DFT results

Cd4AsSe2I in C2 was studied in B1WC, where its computed band gap equals 1.29 eV.
Within HSE06, cubic ZnO2 in Fm-3m is found to have a computed band gap of 0.00 eV. In the lab, ZnO2 (Pa-3) shows a band gap of 4.6 eV (nanostructure, optical absorption).